DFT results

PBEsol run on Ti2CN in Pmmn, orthorhombic, S dopant on a N site, 1-in-8 replacement finished: DOS within ~0.4 eV of EF = 0.311 states/eV per atom
PBE run on InScYN3 in I4mm, tetragonal, (110) face, film 9.5 angstroms in thickness finished: calculated minimum direct band gap = 0.708 eV
LDA run on VN in F-43m, cubic finished: atomic volume = 10.3 Å3/atom [observed: VN (Fm-3m): volume = 8.79 Å³/atom (diffraction)]
rev-vdW-DF2 run on Mo2SSeTe2 in P3m1, trigonal, In dopant on a Mo site (next to 3 S and 3 Te), 1-in-8 replacement finished: substitution energy = 3.37 eV
LDA run on GeSi3 in Amm2, neutral Si interstitial, under +0.75% of biaxial strain in the (11-20) plane, 32-atom cell, Ge-rich (remark: doubtful: it includes the strain energy of another functional's geometry) finished: defect formation energy = 2.80 eV
RPBE run on 2H-SiC in P63mc, neutral C-on-Si antisite, 36-atom cell, Si-rich (remark: doubtful: it includes the strain energy of another functional's geometry) finished: defect formation energy = 4.03 eV
PBEsol run on Zr2Cu in C2/m, monoclinic, (110) face, film 6.0 angstroms in thickness finished: surface formation energy = 1.85 J m⁻²
LDA run on Si3GeSn2 in Imm2, orthorhombic finished: DOS within ~0.2 eV of EF = 0.066 states/eV per atom
PET-OMAD-S (machine-learned potential) run on MoW2Si6 in C222, orthorhombic finished: formation energy = -0.45 eV per atom
r2SCAN+rVV10 run on Sc4GeTe7 in P-3m1, trigonal, Sb dopant on a Te site (site 4 of 4), 1-in-21 replacement finished: substitution energy = 1.33 eV
WC run on rock-salt TiC in Fm-3m, (001) surface, 10.7 Å film (remark: doubtful: it includes the strain energy of another functional's geometry) finished: surface formation energy = 1.90 J m⁻² [observed: TiC (Fm-3m): mean surface energy = 1.19 J/m² (polycrystal)]
PET-OMat-S (machine-learned potential) run on ilmenite SnMgO3, neutral antisite Mg on the Sn sublattice, 40-atom supercell, referenced to the pure elements finished: defect formation energy = 1.98 eV
LDA run on Cu2Co, film, in (0001) orientation,, slab thickness ca. 13 Å, Miller indices {111} referred to the underlying cubic lattice finished: DOS within ~0.2 eV of EF = 0.960 states/eV per atom, spin polarization around the Fermi energy = -64.25 %, largest atomic spin magnetic moment = 1.526 μ_B
r2SCAN run on InGa3Al2Sb6 in P3m1, neutral Sb vacancy (site 5 of 6), 36-atom cell, from the pure elements (remark: doubtful) finished: defect formation energy = 3.79 eV
PBE run on C49 HfGe2 finished: DOS within ~0.2 eV of EF = 0.268 states/eV per atom
PBEsol run on NbMoB4 in Pmmm finished: cell parameter a = 3.055 Å, unit-cell edge length b = 3.287 Å, c = 5.296 Å